TiSn2SSe5 in Cm, Bi substituting for Sn (next to 1 S and 5 Se), 1 in 6 by r²SCAN+rVV10 → DOS within ~0.4 eV of E_F 0.225 states/eV per atom
Cu3Mn2 in C2/m, no. 12, (100)-oriented surface, 3.7 Å thick film by DFT (PBEsol) → magnetic moment 1.71 μB/atom
Sn2Pb2SO3, 2D sheet by DFT (PBE) (remark: doubtful: the cell and its end members may not have kept one structure) → mixing enthalpy ΔH_mix with respect to PbSnO2 and PbSnS2 in the same 2D structure 105.5 meV atom⁻¹
ordered Zr0.25Ti1.75N in Amm2, no. 38 by DFT (PBE) → length of lattice vector a 6.144 Å, lattice parameter b 7.013 Å, unit-cell parameter c 7.181 Å, ρ 5.177 g/cc, mean nearest-neighbour distance 2.079 Å, min. internuclear distance 2.050 Å
ordered WS0.25Se1.75 in Pm, no. 6, neutral Se vacancy defect (Vac_Se) (site 5 of 7), calculated in a cell of 24 atoms by HSE06@PBE → theoretical maximum gap around the Fermi energy 0.916 eV, theoretical occupied-unoccupied gap 0.916 eV
ZrPtSi in Pnma, (001) surface, 11.4 Å film by DFT (PBE) → E_surf 2.30 J/m^2
Al5PAs4 in I-4, (100) surface, 17.8 Å film by HSE06@PBE → theoretical electronic band gap 0.79 eV
AgSe in F-43m, no. 216, (110)-oriented surface, 19.0 Å thick film by DFT (PBE) → mean nearest-neighbour distance 2.547 Å, slab thickness between the outermost nuclei 17.25 Å, min. internuclear distance 2.516 Å
CuNiIrRu in Pmm2, no. 25 by DFT (PBE) → length of lattice vector a 2.686 Å, lattice parameter b 3.716 Å, unit-cell parameter c 5.182 Å, ρ 13.34 g/cc, mean nearest-neighbour distance 2.569 Å, min. internuclear distance 2.563 Å
zinc-blende gallium(III) phosphide in F-43m, no. 216, (110)-oriented surface, 9.6 Å thick film by rSCAN (remark: doubtful: it includes the strain energy of another functional's geometry) → E_surf 0.91 J/m^2; vs measured: surface energy 1.5 J/m² (single crystal, (110) face, indentation bend fracture)
Zr2Rh in I4/mcm by r2SCAN meta-GGA → DOS within ~0.2 eV of E_F 1.291 states/eV per atom
Ta3As2P in Cmcm, no. 63 by PET-OMAD-S (machine-learned potential) → formation enthalpy -0.62 eV/atom
magnesia, thin (110)-oriented layer, ~10 Å thick, outermost Mg replaced by Zn by DFT (PBEsol) → theoretical lowest direct band-gap energy E_dir 1.307 eV
wurtzite aluminum nitride, neutral N interstitial (N_i), 36-atom supercell, Al-rich conditions by PET-OMat-S (machine-learned potential) → formation energy 7.54 eV
orthorhombic tin(II) selenide in Pnma, no. 62, 2D sheet, 2-layer slab by PBE0@PBE → electron affinity 2.98 eV; vs measured: SnSe (orthorhombic (GeS-type, Pnma)): electron affinity 4.03 eV ((100) face, photoemission plus optical absorption)
Al2InN2P in P3m1, no. 156, (11-20)-oriented surface, 3.5 Å thick film by PET-MAD-S 1.6 (machine-learned potential) → E_surf 0.74 J/m^2
NiCoSi4 in P4/mmm, no. 123, (101)-oriented surface, 6.2 Å thick film by DFT (PBEsol) → mean nearest-neighbour distance 2.275 Å, slab thickness between the outermost nuclei 4.449 Å, min. internuclear distance 2.254 Å
SnSiO4 in Cmmm by rigid-ion Morse (force field) → highest phonon frequency at q = 0 for the cell used in the calculation 949.8 cm⁻¹
MnLiAs in P4/nmm, no. 129, (100)-oriented surface, 5.7 Å thick film by DFT (PBEsol) (remark: not the ground state) → DOS within ~0.2 eV of E_F 0.532 states/eV per atom, spin polarization near the Fermi level 11.91 %, highest spin moment of any atom 2.841 μ_B
ordered In0.5Ga0.5N in C2/m, no. 12 by DFT (PBE) → volume 11.4 Å³/atom
GeSi2N4 in Pm, no. 6, C-on-N substitution (C_N) (site 5 of 8), 1 of 16 replaced by vdW-DF-C09 → net spin magnetic moment per cell 1 μ_B, highest spin moment of any atom 0.701 μ_B
ordered PtGe0.5Si0.5 in P2_1/m, no. 11, (010)-oriented surface, 5.5 Å thick film by DFT-LDA → DOS within ~0.2 eV of E_F 0.469 states/eV per atom
ordered Sc0.5In0.5Co3N in P4/mmm, no. 123, neutral Co vacancy defect (Vac_Co) (site 2 of 3), calculated in a cell of 40 atoms by DFT (PBEsol) → DOS within ~0.4 eV of E_F 0.779 states/eV per atom, spin polarization near the Fermi level -20.28 %, net spin magnetic moment per cell 18.46 μ_B, highest spin moment of any atom 0.969 μ_B
ordered Mg0.5Cd0.5S in P4/mmm, no. 123, I-on-S substitution (I_S) (next to 2 Cd and 4 Mg), 1 of 16 replaced by r2SCAN meta-GGA → substitution energy 1.85 eV
ordered Sc0.25In0.5Ga0.25N in R-3m, no. 166, (11-20)-oriented surface, 4.8 Å thick film by DFT-LDA (remark: doubtful: it includes the strain energy of another functional's geometry) → E_surf 2.21 J/m^2
ZnCdMgS3 in C222_1, no. 20 by DFT-LDA → directional harmonic mean hole mass ⟨1/m_h*⟩⁻¹ 0.425 m_0, Cd2ZnS3–Mg2ZnS3 mixing energy (I-4m2 endmembers as reference) -2.778 meV atom⁻¹
TiZr2N3 in I4/mmm, no. 139 by DFT (PBE) → volume 11.4 Å³/atom
Ti3SrBa2O9 in Amm2, no. 38 by DFT (PBEsol) → theoretical maximum gap around the Fermi energy 1.984 eV, theoretical occupied-unoccupied gap 1.984 eV
YGaO3 in R-3c by DFT (PBE) → volume 11.5 Å³/atom
ZnMg5O6 in Cmmm, no. 65, (010)-oriented surface, 12.7 Å thick film by r2SCAN meta-GGA → theoretical electronic band gap 3.01 eV
GaAl4P5 in R3m, (11-20) surface, 7.8 Å film by MACE-MPA-0 (machine-learned potential) → E_surf 0.80 J/m^2
CoPtO2 in R-3m, no. 166, neutral Co antisite on the Pt site (Co_Pt), calculated in a cell of 28 atoms by DFT (PBEsol) → DOS within ~0.4 eV of E_F 0.305 states/eV per atom, spin polarization near the Fermi level -21.86 %, net spin magnetic moment per cell 0.934 μ_B, highest spin moment of any atom 0.867 μ_B